| crystal | symmetry | system | functional | remark | result | lab value |
|---|---|---|---|---|---|---|
| NaCu2VO4 | I-42m | no spin | DFT-r2SCAN | - | incompressibility 99 GPa | - |
| LaSbTe | P4/nmm | - | DFT-PBE | - | formation energy from the elements -1.27 eV per atom | - |
| tetragonal Cs₃MnCl₅ | I4/mcm, no. 140 | - | r2SCAN+rVV10 | - | magnetic moment per atom 0.00 μB/atom | - |
| hexagonal TbHf₂B₆ | P6/mmm, no. 191 | - | DFT-PBE | 4f moments left out | magnetic moment per atom 0.00 μB/atom | - |
| orthorhombic CrCl₂ | Pnnm, no. 58 | - | DFT-PBE | - | largest atomic magnetic moment 3.31 μB; saturation magnetization 0.00 T; E(lowest non-FM order) − E(FM) -25 meV per magnetic atom | ordered moment 3.86 μB (distorted rutile, for Cr) |
| hexagonal Sc3In | P63/mmc | - | DFT-r2SCAN | - | incompressibility 68 GPa | - |
| orthorhombic RbBiFe₂O₅ | Pbcn, no. 60 | - | r2SCAN+rVV10 | - | largest atomic magnetic moment 3.48 μB; saturation magnetization 0.00 T; E(lowest non-FM order) − E(FM) -405 meV per magnetic atom | - |
| orthorhombic NiCrF₄ | Cmmm, no. 65 | - | r2SCAN+U | - | volume per atom 12.2 Å³ per atom | - |
| BiCdO2I | P21/m | - | DFT-HSE06 | - | calculated energy band gap 3.02 eV | BiCdO2I (alloy, I4/mmm): band gap 2.52 eV (nanostructure, optical absorption edge) |
| tetragonal Be₂BPN₄ | I-4, no. 82 | - | DFT-HSE06 | - | calculated Eg (direct) 5.10 eV | - |
| orthorhombic Ag₂PdCl₄ | Cmce, no. 64 | - | DFT-PBE | - | magnetic moment per atom 0.00 μB/atom | - |
| LiSrSb | Pnma | - | DFT-r2SCAN | - | magnetic moment per atom 0.00 μB/atom | - |